DFT results

HSE06+D3(BJ) predicts that CTe2 (Pa-3) has a volume per atom of 32.7 Å^3/atom.
hybrid DFT (HSE06) gives La$_3$Sn$_2$Ga intermetallic (#164) a volume per atom of 30.0 Å^3/atom.
r²SCAN+rVV10 predicts that ScCoNiB2 (I-4m2) has a volume per atom of 10.0 Å^3/atom.
DFT (LDA) predicts that WMoRhPt intermetallic (#47) has a volume per atom of 14.4 Å^3/atom.
r²SCAN+rVV10 gives GeHfO$_8$Ti$_2$ (#47) a volume per atom of 10.7 Å^3/atom.
vdW-DF3-opt2 predicts that Pb2SnSTe2 (P3m1) (-0.8% biaxial strain in the (0001) plane) has a volume per atom of 30.5 Å^3/atom.
MACE-MPA-0 (machine-learned potential) gives LiAgTe (Cmme) a volume per atom of 27.9 Å^3/atom.
rMS-RPBEl gives ordered BaTe$_{0.75}$S$_{0.25}$ (#221) a volume per atom of 42.7 Å^3/atom.
DFT (PBEsol) gives ordered Sn$_{0.125}$Si$_{0.875}$ (#146) (+1.5% equibiaxial strain in (0001)) a volume per atom of 19.7 Å^3/atom.
PET-OMAD-S (machine-learned potential) predicts that lutetium scandium indium nitride (LuScIn$_2$N$_4$) (#10) has a volume per atom of 12.3 Å^3/atom.
PET-OMAD-S (machine-learned potential) gives B$_4$CO$_4$ (#82) (at 2.5 gigapascals) a volume per atom of 6.6 Å^3/atom.
PET-MAD-S 1.6 (machine-learned potential) predicts that Ga4AsSb3 (Pmm2) has a volume per atom of 27.3 Å^3/atom.
DFT (r2SCAN) predicts that CeTeH (P63/mmc) has a volume per atom of 22.1 Å^3/atom.
As measured, SrSiO3 (C2/c) has a volume of 14.92 Å³/atom (293 K, diffraction). DFT (r2SCAN) gives SrSiO3 (Pm-3m) a volume per atom of 9.8 Å^3/atom.
MACE-MPA-0 (machine-learned potential) predicts that Sr2CaTe3 (P-3m1) has a volume per atom of 36.2 Å^3/atom.
DFT (r2SCAN) predicts that calcium thorium fluoride (CaThF$_6$) (#225) has a volume per atom of 22.6 Å^3/atom.
In experiments on unstrained BiInO3 (Pna21), the volume is 13.99 Å³/atom (diffraction). DFT (PBEsol) gives BiInO3 (Pna21) (+0.5% biaxial strain in the (010) plane) a volume per atom of 14.1 Å^3/atom.
Experimentally, Sn (Fd-3m) has a volume of 34.19 Å³/atom (diffraction). GFN1-xTB (tight binding) predicts that α-Sn (Fd-3m) has a volume per atom of 34.4 Å^3/atom.
DFT (PBEsol) predicts that ScIn3GaN5 (R3m) has a volume per atom of 14.4 Å^3/atom.
As measured, unstrained AlAsO4 (P3121) has a volume of 13.68 Å³/atom (diffraction). hybrid DFT (HSE06) predicts that aluminum arsenate (#82) (+2% equibiaxial strain in (001)) has a volume per atom of 17.4 Å^3/atom.
DFT (r2SCAN) predicts that BrHORb$_2$ (#11) has a volume per atom of 26.4 Å^3/atom.
Experimentally, unstrained AuV3 (Pm-3m) has a volume of 15.57 Å³/atom (diffraction). DFT (LDA) predicts that A15 AuV$_3$ (+2.4% equibiaxial strain in (001)) has a volume per atom of 14.1 Å^3/atom.
DFT (PBEsol) gives Ca2RuGa3 (R-3m) a volume per atom of 18.5 Å^3/atom.
DFT (LDA) predicts that magnesium yttrium oxide (MgY$_3$O) (#221) has a volume per atom of 21.1 Å^3/atom.